First-principles data

Q: What does B3PW91 give for Sr₃Sc₂O₅Te in P4/mmm?
A: The calculated electronic band gap is 3.6 eV.

Task: estimate the HSE06 hybrid DFT result for Na₂TaNbO₆ in Imm2.
Answer: calculated electronic band gap 3.7 eV

Task: estimate the mBEEF result for Ba₂MgSeO₆ in Fm-3m.
Answer: calculated electronic band gap 1.3 eV

Task: estimate the DFT-LDA result for ordered AlP₀.₇₅Sb₀.₂₅ in Amm2.
Answer: calculated electronic band gap 0.3 eV

Task: estimate the HSE12s result for LaIn₂Al₂ in I4/mmm.
Answer: calculated electronic band gap 0.0 eV

Task: estimate the DFT-LDA result for HfNb2Au9 in P-3m1 (on the lattice of Nb2VAu9).
Answer: calculated electronic band gap 0.0 eV

When BN (3-layer polytype, R3m) at ambient pressure is measured, the optical gap is 5.95 eV (8 K, micro-photoluminescence).
Task: estimate the sX-LDA result for r-BN in R3m (at 4.5 GPa).
Answer: calculated electronic band gap 4.8 eV

Q: What does GLLB-SC give for Cs₂AgRhCl₆ in P-3m1 (+2% biaxial strain in the (10-10) plane)?
A: The calculated electronic band gap is 2.9 eV.

Task: estimate the r2SCAN meta-GGA result for ErMnCo4 in F-43m.
Answer: calculated electronic band gap 0.0 eV

Q: What does HSE06 hybrid DFT give for Mg₂ZnAs₂ in P3m1 (-2.25% biaxial strain in the (0001) plane)?
A: The calculated electronic band gap is 1.2 eV.

Task: estimate the HSE06 hybrid DFT result for WMo₃S₆Te₂ in P3m1.
Answer: calculated electronic band gap 0.8 eV

Task: estimate the HSEsol result for SrCa₂Au in P4mm.
Answer: calculated electronic band gap 0.0 eV

Q: What does GW (G₀W₀@PBEsol) give for ordered Cs₁.₅Li₁.₅Bi in R-3m?
A: The calculated electronic band gap is 1.4 eV.

Q: What does HSE06 hybrid DFT give for Sr₂In₂PAs in P-6m2 (on the lattice of Sr2Au2PAs)?
A: The calculated electronic band gap is 0.0 eV.

Task: estimate the DFT (PBEsol) result for NbWMo₂Si₈ in Pmmm.
Answer: calculated electronic band gap 0.0 eV

Q: What does rMS-RPBEl give for TaHfW₃ in I4mm?
A: The calculated electronic band gap is 0.0 eV.

Q: What does HSE06 hybrid DFT give for Mg2Zn3Al in R-3m (-1.6% biaxial strain in the (0001) plane)?
A: The calculated electronic band gap is 0.0 eV.

Q: What does WC give for W₅Al in P4/mmm (on the lattice of Cr5Al)?
A: The calculated electronic band gap is 0.0 eV.

Q: What does GW (G₀W₀@PBEsol) give for SrCa₂PbSe₄ in P2/m?
A: The calculated electronic band gap is 3.0 eV.

Q: What does DFT (PBEsol) give for Cu2CdTiS2Se2 in C2?
A: The calculated electronic band gap is 0.6 eV.

Task: estimate the HSE06 hybrid DFT result for Ag₄Pd₂GaAl in P-6m2.
Answer: calculated electronic band gap 0.0 eV

Q: What does HISS give for RbCdClBr₂ in P2₁/m (-0.75% biaxial strain in the (001) plane)?
A: The calculated electronic band gap is 4.8 eV.

Q: What does HISS give for BaGaN in P4/nmm (on the lattice of SrGaN)?
A: The calculated electronic band gap is 0.0 eV.

Experiment gives AgAlSe2 (chalcopyrite, I-42d) a band gap of 2.55 eV.
Q: What does WC give for AgAlSe₂ in P4₂/m?
A: The calculated electronic band gap is 2.3 eV.

Q: What does DFT-LDA give for Ba₆PtAg in Amm2 (remark: doubtful: it relaxed to a cell whose proportions differ from the given one's by over 8%)?
A: The calculated electronic band gap is 0.0 eV.

In the lab, unstrained Al4C3 (R-3m) shows a band gap of 2.3 eV (single crystal, optical absorption).
Task: estimate the DFT (PBEsol) result for rhombohedral Al₄C₃ (+2.4% uniaxial strain along [11-20], other dimensions held).
Answer: calculated electronic band gap 1.0 eV

Q: What does r2SCAN meta-GGA give for LaPd₂Pt₂Ag in Imm2 (on the lattice of SrPd2Pt2Ag)?
A: The calculated electronic band gap is 0.0 eV.

Task: estimate the HSE06 hybrid DFT result for Cs2ZrBr5I in I4mm.
Answer: calculated electronic band gap 3.4 eV

Measurements on unstrained CuInS2 (chalcopyrite, I-42d) find a band gap of 1.5 eV (298 K).
Q: What does evGW0@r²SCAN give for chalcopyrite CuInS₂ (+3% biaxial strain in the (001) plane)?
A: The calculated electronic band gap is 0.4 eV.

Experiment gives LiGaS2 (Pna21) an optical gap of 4.02 eV (at 80 K, from a Tauc plot of absorption, on a single crystal).
Q: What does HSE06 hybrid DFT give for LiGaS2 in P-4m2 (on the lattice of LiInS2)?
A: The calculated electronic band gap is 2.6 eV.

Q: What does HSE06 hybrid DFT give for Ga₄BAs₅ in I-4m2 (+2% uniaxial strain along [100], other dimensions held)?
A: The calculated electronic band gap is 1.0 eV.

Task: estimate the HSE06 hybrid DFT result for MgNiP in P6₃/mmc.
Answer: calculated electronic band gap 0.0 eV